First-principles data

compound	space group	system	measured	method	remark	result
Na4BaSb2	R-3m	-	-	PET-MAD-S 1.6 (machine-learned potential)	-	energy of formation -0.8 eV per atom
tetragonal Li3PO4 (lithium phosphate)	I-42m, tetragonal	-	Li3PO4 (Pnma): optical gap 8.37 eV (single crystal, 78 K, optical absorption edge at K = 100 cm-1)	HSE06	-	theoretical smallest direct gap 8.560 eV; shear modulus (Hill average) 48.10 GPa; Young's modulus (Hill average) 119.8 GPa; elastic constant C11 127.5 GPa; elastic constant C12 45.04 GPa; elastic constant C13 61.60 GPa
trigonal HfTi2GeC4	P3m1, trigonal	-	-	r²SCAN	doubtful	lattice thermal conductivity along the c axis at 300 K 12.30 W/(m K)
monoclinic TaBiO5	C2/c, monoclinic	-	-	r²SCAN	-	volume 17 Å³ per atom
rhombohedral Mo2GaC	R3m, rhombohedral	-	-	PBEsol	-	resistivity times mean free path, ρλ (mean over directions) 10.96 10⁻¹⁶ Ω m²; resistivity times mean free path, ρλ (in the basal plane) 8.884 10⁻¹⁶ Ω m²; resistivity times mean free path, ρλ (along c) 20.53 10⁻¹⁶ Ω m²; Poisson's ratio (Hill average) 0.262; longitudinal speed of sound in a polycrystal 6.537 km/s; transverse speed of sound in a polycrystal 3.712 km/s
tetragonal BaAu2O4	I41/a, tetragonal	-1.2% uniaxial strain parallel to [001]	-	WC	-	theoretical smallest direct gap 1.635 eV
NaCl-type silver chloride	-	-	electron mass 0.431 m_e (polaron mass, low temperature, cyclotron resonance)	WC	-	mean electron mass 0.25 electron masses
FeTiF6	P-1	-	-	CHGNet 0.3.0 (machine-learned potential)	not the ground state	highest zone-centre vibration of the computed cell 630.1 cm⁻¹
LuSc2S3	P-3m1	-	-	LDA	-	density of states within about 0.2 eV of the Fermi level 0.450 states/eV per atom
trigonal CaScLi2Ga2	P-3m1, trigonal	-	-	r²SCAN	-	density of states within about 0.2 eV of the Fermi level 0.553 states/eV per atom
monoclinic ordered GaP0.8Sb0.2	Cm, monoclinic	-	-	RS-DDH	-	theoretical smallest direct gap 1.416 eV
ZrPtGe	F-43m	-	-	HSE06	-	mean electron mass 0.92 electron masses
rhombohedral SbGaSSe2	R3m, rhombohedral	-	-	HSE06+D3	-	theoretical band gap 1.2 eV
orthorhombic AlIn3AsSb3	Pmm2, orthorhombic	-	-	HSE06	-	density 5.319 g/cm³; mean distance to the nearest neighbour 2.676 Å; lattice constant a 4.467 Å; lattice constant b 8.997 Å; lattice constant c 6.305 Å; mean distance from the In site to its 4 nearest neighbours 2.787 Å
orthorhombic V2Cr2Mo	Amm2, orthorhombic	-	-	r2SCAN+rVV10	-	volume 13 Å³ per atom
monoclinic InGaAl2Sb2As2	Cm, monoclinic	-	-	PET-OMat-S (machine-learned potential)	-	longitudinal speed of sound in a polycrystal 4.403 km/s; transverse speed of sound in a polycrystal 2.512 km/s; elastic Debye temperature 272.8 K
monoclinic Al2In2SnO8	C2/m, monoclinic	-	-	PBEsol	-	mean electronic relative permittivity 3.700; long-wavelength refractive index (mean over directions) 1.923
orthorhombic Na4Be4As3P	Imm2, orthorhombic	-	-	HSE06	-	hole mass (harmonic mean over directions) 0.349 m_e; shear modulus (Hill average) 37.33 GPa; Young's modulus (Hill average) 89.38 GPa; highest zone-centre vibration of the computed cell 641.1 cm⁻¹; energy of mixing from NaBeP and NaBeAs in the P63/mmc structure 3.492 meV/atom; Poisson's ratio (Hill average) 0.197
tetragonal Y3PdAg2	P4/mmm, tetragonal	-	-	PBEsol	without LO-TO splitting	top optical phonon 165 cm⁻¹
Cd2ZnSeTe2	I-4m2	on the lattice of Hg2ZnSeTe2	-	LDA	-	lowest optical phonon at the zone centre (negative if imaginary) 41.08 cm⁻¹
tetragonal Na2SrSiO4	I-42m, tetragonal	-	-	MACE-MPA-0 (machine-learned potential)	-	energy of formation -2.6 eV per atom
tetragonal MnGa2O4 (manganese gallate)	I-4, tetragonal	-	MnGa2O4 (cubic, Fd-3m): ordered moment 3.6 μB (for Mn, 4.2 K)	AM05	-	largest spin moment on one atom 3.957 μB
monoclinic BaCdSn2Se4	C2/m, monoclinic	-	-	r²SCAN	-	energy of formation -0.9 eV per atom
triclinic CoC2N2S2	P-1, triclinic	-	CoC2N2S2 (C2/m): formation enthalpy 101 kJ/mol (298 K)	r2SCAN+rVV10	-	energy of formation 0.1 eV per atom